| Compound | Symmetry | System | Method | Result | measured |
|---|---|---|---|---|---|
| Zn4Sn2SeS3Cl8 | No. 6 | - | r2SCAN+rVV10 | density 3.65 g/cc; E_compound − E_competing phases 10 meV per atom; atomization energy per atom 3.11 eV per atom | - |
| V12Co2GaSi | No. 202 | - | r²SCAN | volume 12.7 Å³/atom | - |
| CrTi2V2O8 | No. 7 | - | r2SCAN+U | net spin moment 0.08 μB per atom | - |
| K2IrC2 | No. 164 | - | r²SCAN | E_f 0.15 eV per atom | - |
| lithium metaborate | No. 167 | - | HSE | computed energy band gap 6.35 eV | LiBO2 (P21/c): optical gap = 7.56 eV (vacuum-UV transmission cutoff) |
| ScSe | P63/mmc | - | GGA-PBEsol | density 5.23 g/cc; E_compound − E_competing phases 25 meV per atom; density of states at the Fermi level 0.63 per eV per atom | - |
| Mg12GaP3N4 | No. 123 | - | r2SCAN, for the best-conducting or the mean polarisation | lowest plasmon energy (best-conducting or mean polarization) 0.95 eV | - |
| AgCuAl2Te4 | I-42m | temperature: 600, bands: hse06, carriers: electrons, doping: 19 | phonons at Γ and the response to a field (r2SCAN) | DC dielectric constant specified in the AMSET settings 10.0; effective polar optical phonon energy ħω_po 33 meV | - |
| tetragonal tungsten bronze Ba3Ta5O15 | - | - | r²SCAN | bulk modulus K 188 GPa | - |
| IrSiTe | No. 14 | - | HSEsol | net spin moment 0.00 μB per atom | - |
| Ti4RuOs3 | No. 166 | - | Ziman's formula (on r2SCAN's electron-phonon coupling, with PBEsol's spin-orbit correction) | phonon-limited TCR at 300 K (r2SCAN, including any SOC correction) 0.400 % per K | - |
| CsCuO | No. 64 | - | r2SCAN+U | density 4.85 g/cc; E_compound − E_competing phases 33 meV per atom | - |
| orthorhombic perovskite strontium hafnate | No. 62 | - | HSE | computed E_g^dir 5.85 eV | SrHfO3 (Pnma): band gap = 6.1 eV (film, spectroscopic ellipsometry) |
| lithium hexafluorostannate | No. 162 | - | r²SCAN | bulk modulus K 66 GPa | - |
| In2SbTe | No. 166 | - | r²SCAN | bulk modulus K 52 GPa | - |
| Na4Al2TaNbO10 | No. 6 | - | DD-r2SCANH with spin-orbit coupling | computed energy band gap 5.10 eV | - |
| LiTa8W4N16 | No. 123 | - | r²SCAN | volume 10.6 Å³/atom | - |
| LiPdSb | No. 194 | - | Eliashberg theory (on r2SCAN's linear response, with PBEsol's spin-orbit correction) | clean-limit coherence length (r2SCAN, with any SOC correction) 213 nm; r2SCAN λ⟨ω²⟩ with spin-orbit correction where applied 99 meV²; electron-phonon-coupling-weighted log-average phonon energy 7.4 meV | - |
| SrHgO2 | No. 166 | - | r²SCAN | r2SCAN high-frequency relative permittivity 3.55 | - |
| MgBe7O8 | P3m1 | (21-30) surface | r²SCAN | γ_surf 1.26 J m-2 | - |
| MgMn4S5 | R-3m | - | r²SCAN | net spin moment 0.00 μB per atom | - |
| RbBiO3 | Pn-3 | - | r²SCAN | density 6.45 g/cc; E_compound − E_competing phases -55 meV per atom; atomization energy per atom 3.57 eV per atom | - |
| BiOF2 | P-1 | - | the Bethe-Salpeter equation (on r2SCAN's bands) | E_b^BSE (lowest singlet exciton) 0.648 eV; E(S_1) − E(T_1) 286.9 meV; polarization-maximized oscillator strength of the lowest bright excitonic transition 6.8 per nm³; first bright exciton's total oscillator strength 2.27 per nm³; energy of the first non-dark singlet exciton relative to the lowest singlet 0.000 meV; energy of the first bright exciton relative to the lowest singlet exciton 0.000 meV | - |
| Hf3TaN4(100) surface | No. 221 | - | r²SCAN | γ_surf 1.62 J m-2 | - |